First-principles data

According to HSEsol, the calcium lanthanum aluminum oxide CaLaAlO4 in I4mm has a calculated smallest direct gap of 4.89 eV, a theoretical density of 5.45 g/cm3 and an energy above the convex hull of competing phases of 31 meV/atom.
At the HSE06 level, LiMgSn2Ta3WO16 in P1 shows a calculated smallest direct gap of 4.31 eV.
At the HSE06 level, LiP3H2 in P21/c shows a calculated smallest direct gap of 2.44 eV.
According to HSE06, Ag2ZnBr2Cl2 in F-43m has a calculated smallest direct gap of 3.00 eV.
According to HSE06, Ba5Sr3Ca8Si8 in P4mm has a calculated smallest direct gap of 0.64 eV and a calculated E_g (with SOC) of 0.62 eV.
At the HSE06 level, GdBiV5O14(PO4) in P1 shows a calculated smallest direct gap of 4.07 eV.
At the HSE06 level, La4Y2Cu3P3O6 in Cmc21 shows a calculated smallest direct gap of 1.18 eV and a calculated E_g (with SOC) of 1.16 eV.
At the HSE06 level, SrLaSiO3N in Pnma shows a calculated smallest direct gap of 4.31 eV.
At the HSE06 level, antimony sulfobromide in Pnma shows a calculated smallest direct gap of 2.57 eV and a calculated E_g (with SOC) of 2.30 eV. Experimentally, it has a band gap of 2.22 eV and a band gap of 2.22 eV (SbSI type).
At the HSE06 level, chromatite (calcium chromate) shows a calculated smallest direct gap of 3.70 eV.
According to HSE06, the copper hafnium vanadium oxide CuHf3V8O24 in P-1 has a calculated smallest direct gap of 2.75 eV, a theoretical density of 4.85 g/cm3 and an energy above the convex hull of competing phases of 40 meV/atom.
According to HSE06, Li2LaAlO4 in I-42m has a calculated smallest direct gap of 6.76 eV, a theoretical density of 4.53 g/cm3 and an energy above the convex hull of competing phases of 27 meV/atom.